formula; symmetry; system; measured; theory; remark; result
InGa2AlP4; P1, triclinic; -; -; DD-r2SCANH; -; "theoretical largest energy gap near the Fermi level 2.187 eV; theoretical E_LUMO − E_HOMO 2.187 eV"
NaCaCrH6; F-43m; neutral Ca vacancy, 36-atom cell; -; DFT (LDA); -; "theoretical largest energy gap near the Fermi level 0.486 eV; theoretical E_LUMO − E_HOMO 0.000 eV"
Bi4Si3O12; I-43d; V substituting for Bi, 1 in 8; undoped Bi4Si3O12 (I-43d): optical gap = 4.35 eV (single crystal, transmission cut-off wavelength); DFT (PBEsol); doubtful; theoretical largest energy gap near the Fermi level 1.759 eV
Ge11Si; Pm, monoclinic; -; -; hybrid DFT (HSE06); -; "theoretical largest energy gap near the Fermi level 0.793 eV; theoretical E_LUMO − E_HOMO 0.793 eV"
HfGeO4; C2/c, monoclinic; Ta-for-Hf substitution, sublattice concentration 1/4; -; hybrid DFT (HSE06); -; "theoretical largest energy gap near the Fermi level 3.686 eV; theoretical E_LUMO − E_HOMO 2.137 eV; net spin magnetisation per cell 1 μB; highest spin magnetic moment among all atomic sites 0.772 μB"
CuInSTe; Cc, monoclinic; Sb-for-Te substitution, sublattice concentration 1/8; -; hybrid DFT (HSE06); -; "theoretical largest energy gap near the Fermi level 0.752 eV; theoretical E_LUMO − E_HOMO 0.000 eV"
Cs4Tl2Rh2BrCl11; Pm; middle pair; -; hybrid DFT (HSE06); -; "theoretical largest energy gap near the Fermi level 2.728 eV; theoretical E_LUMO − E_HOMO 2.728 eV; pairwise interaction energy ΔE_int (positive = repulsive) -0.003 eV"
GaAl5As6; P-4m2, tetragonal; neutral antisite As on the Al sublattice (site 1 of 3), 48 atoms/cell; -; DSH; -; "theoretical largest energy gap near the Fermi level 0.418 eV; theoretical E_LUMO − E_HOMO 0.323 eV"
stannite Cu2HgSiTe4; I-42m, tetragonal; -; -; HLE17; -; "theoretical largest energy gap near the Fermi level 0.470 eV; theoretical E_LUMO − E_HOMO 0.470 eV"
InGa2AlSb4; P-4m2; Zn substituting for In, 1 in 4; -; DFT (LDA); -; "theoretical largest energy gap near the Fermi level 0.223 eV; theoretical E_LUMO − E_HOMO 0.000 eV"
MgCd3S3Se; P1, triclinic; Bi-for-Cd substitution (next to 3 S and 1 Se), sublattice concentration 1/12; -; hybrid DFT (HSE06); -; "theoretical largest energy gap near the Fermi level 1.439 eV; theoretical E_LUMO − E_HOMO 0.720 eV; net spin magnetisation per cell 1 μB; highest spin magnetic moment among all atomic sites 0.308 μB"
In4GaAl2As7; P1, triclinic; neutral As vacancy (site 3 of 7), 28 atoms/cell; -; vdW-DF-C09; -; "theoretical largest energy gap near the Fermi level 0.325 eV; theoretical E_LUMO − E_HOMO 0.000 eV"
Sr2ZnNSb; P21/m, monoclinic; neutral Sb vacancy, 30 atoms/cell; -; hybrid DFT (HSE06); -; "theoretical largest energy gap near the Fermi level 0.694 eV; theoretical E_LUMO − E_HOMO 0.000 eV; net spin magnetisation per cell 1 μB; highest spin magnetic moment among all atomic sites 0.027 μB"
Sn5S6Se4; P-3m1; -; SnS1.2Se0.8 (alloy, P-3m1): optical gap = 1.71 eV (300 K, piezoreflectance); HSE06+D3(BJ); -; "theoretical largest energy gap near the Fermi level 1.181 eV; theoretical E_LUMO − E_HOMO 1.181 eV"
HgZn2Te3; C2, monoclinic; neutral H interstitial, 24 atoms/cell; -; hybrid DFT (HSE06); -; "theoretical largest energy gap near the Fermi level 0.867 eV; theoretical E_LUMO − E_HOMO 0.000 eV"
monoclinic Rb2KYF6; -; -; -; B3LYP; -; "theoretical largest energy gap near the Fermi level 8.890 eV; theoretical E_LUMO − E_HOMO 8.890 eV"
HfSn3O8; Immm, orthorhombic; neutral Sn vacancy (site 2 of 2), 24 atoms/cell; -; hybrid DFT (HSE06); doubtful; theoretical largest energy gap near the Fermi level 1.426 eV
CsInVCl6; P312, trigonal; -; -; DFT (LDA); not the ground state; "theoretical largest energy gap near the Fermi level 0.439 eV; theoretical E_LUMO − E_HOMO 0.439 eV"
In4P2AsSb; P-4m2, tetragonal; neutral antisite P on the Sb sublattice, 32 atoms/cell; -; HISS; -; "theoretical largest energy gap near the Fermi level 0.760 eV; theoretical E_LUMO − E_HOMO 0.760 eV"
In5AlSb6; P3m1, trigonal; neutral Li interstitial, 36 atoms/cell; -; hybrid DFT (HSE06); -; "theoretical largest energy gap near the Fermi level 0.412 eV; theoretical E_LUMO − E_HOMO 0.000 eV"
Zr3S2Se4; -; neutral Zr vacancy (next to 4 S and 2 Se) in a sheet, 27 atoms/cell; -; HISS; -; "theoretical largest energy gap near the Fermi level 2.563 eV; theoretical E_LUMO − E_HOMO 2.563 eV"
MgZn7S7Se; P3m1, trigonal; As-for-S substitution (site 6 of 7), sublattice concentration 1/21; -; r2SCAN+D3(BJ)-ATM; -; "theoretical largest energy gap near the Fermi level 2.148 eV; theoretical E_LUMO − E_HOMO 0.000 eV"
InAlAsSb; P3m1, trigonal; -; -; hybrid DFT (HSE06); -; "theoretical largest energy gap near the Fermi level 0.617 eV; theoretical E_LUMO − E_HOMO 0.617 eV"
LiNbTe2; P63/mmc, hexagonal; Zr-for-Nb substitution, sublattice concentration 1/8; -; DFT (LDA); -; "theoretical largest energy gap near the Fermi level 0.421 eV; theoretical E_LUMO − E_HOMO 0.000 eV"
PbCd3S4; Cm, monoclinic; -; -; optB88-vdW; -; "theoretical largest energy gap near the Fermi level 1.280 eV; theoretical E_LUMO − E_HOMO 1.280 eV"
RbCdInCl6; P312, trigonal; neutral Cl vacancy, 27 atoms/cell; -; DD-RSH-CAM; -; "theoretical largest energy gap near the Fermi level 3.161 eV; theoretical E_LUMO − E_HOMO 3.125 eV; net spin magnetisation per cell 1 μB; highest spin magnetic moment among all atomic sites 0.442 μB"
Y2Sc3InN6; C2; -; -; hybrid DFT (HSE06); -; "theoretical largest energy gap near the Fermi level 1.785 eV; theoretical E_LUMO − E_HOMO 1.785 eV"
Na6OTe2; P-3m1; neutral Te vacancy, 27-atom cell; -; AM05; -; "theoretical largest energy gap near the Fermi level 0.806 eV; theoretical E_LUMO − E_HOMO 0.201 eV"
HMnNiO3; Cmc21, orthorhombic; -; -; GW (G0W0 from r2SCAN); -; "theoretical largest energy gap near the Fermi level 3.344 eV; theoretical E_LUMO − E_HOMO 3.344 eV"
β-HgS; -; Ge-for-Hg substitution, sublattice concentration 1/16; HgS (F-43m): optical gap = 0.54 eV (film, absorption edge from transmission and reflection); vdW-DF3-opt2; -; "theoretical largest energy gap near the Fermi level 0.349 eV; theoretical E_LUMO − E_HOMO 0.349 eV"
In2S3; Pbam, orthorhombic; Se-for-S substitution (site 2 of 3), sublattice concentration 1/24; undoped In2S3 (I41/amd): band gap = 2.12 eV (powder, optical characterisation); rVV10; -; "theoretical largest energy gap near the Fermi level 0.801 eV; theoretical E_LUMO − E_HOMO 0.801 eV"
kesterite Cu2ZnSnSe4; I-4; Ru substituting for Sn, 1 in 4; undoped Cu2ZnSnSe4 (I-4): band gap = 1.04 eV; hybrid DFT (HSE06); -; "theoretical largest energy gap near the Fermi level 1.039 eV; theoretical E_LUMO − E_HOMO 1.039 eV"